Task: estimate the r2SCAN-L result for Cu2NiNb in P4mm.
Answer: average DOS within approximately ±0.2 eV of the Fermi level 0.573 states/eV per atom and ⟨vF⟩ 4.272 10⁵ m/s

Task: estimate the r2SCAN result for CuAlTi2 in P4/mmm (same cell size and shape as Ti2AlAg) (remark: without LO-TO splitting).
Answer: highest Γ-point phonon frequency 331 cm⁻¹

Task: estimate the PBEsol result for Bi3YO4Se2 in Amm2.
Answer: static dielectric constant 71.2

In the lab, NbYO4 (C2/c) shows a volume of 12.36 Å³/atom (diffraction).
Q: What does r2SCAN give for NbYO4 in P2/c?
A: The volume is 12.2 Å³ per atom.

Q: What does PBE0 give for CsHSe in Pm?
A: The calculated bandgap is 4.15 eV.

Q: What does PBEsol give for Ag3Na3As2 in R-3m?
A: The elastic stiffness coefficient c44 is 11.10 GPa, the largest normal-mode wavenumber at the simulation cell's Brillouin-zone center is 260.4 cm⁻¹, the ν (Hill average) is 0.331, the longitudinal acoustic velocity (polycrystalline average) is 3.255 km/s, the polycrystalline shear wave velocity is 1.638 km/s and the Debye temperature from elastic constants is 193.2 K.

Task: estimate the LDA+U result for Fe2ZrSi2 in I4/mmm.
Answer: volume 13.2 Å³ per atom

Task: estimate the SCAN result for Cu2IrTa in I4/mmm.
Answer: average DOS within approximately ±0.2 eV of the Fermi level 0.434 states/eV per atom and ⟨vF⟩ 5.280 10⁵ m/s

Q: What does HSE06 give for ZnInF3 in Pm-3m?
A: The calculated bandgap is 3.64 eV.

Task: estimate the r2SCAN+rVV10 result for W2CrSe4Te2 in P3m1 (remark: not the ground state; doubtful).
Answer: calculated direct gap Eg,dir 0.727 eV

Q: What does optB88-vdW give for Mg3Ni2Rh in P4/mmm?
A: The volume is 14.4 Å³ per atom.

Q: What does MS0 give for ScIr2CuB2 in Cmmm?
A: The calculated bandgap is 0.00 eV.

Q: What does PBEsol give for WTiSi2 in Pmn21 (remark: doubtful: the average over energy may be far from the value at the Fermi level itself, and can even change the other way)?
A: The average DOS within approximately ±0.2 eV of the Fermi level is 0.486 states/eV per atom.

Task: estimate the r2SCAN-L result for Hf2TaC2 in R-3m.
Answer: average DOS within approximately ±0.2 eV of the Fermi level 0.687 states/eV per atom

Q: What does SevenNet-l3i5 (machine-learned potential) give for Pt2Sr2Si5Ge in Amm2?
A: The formation enthalpy is -0.66 eV atom⁻¹.

Q: What does PBEsol give for Bi3AlGa3As in Pm (same cell size and shape as Ga3AlSb3As)?
A: The calculated bandgap is 0.00 eV.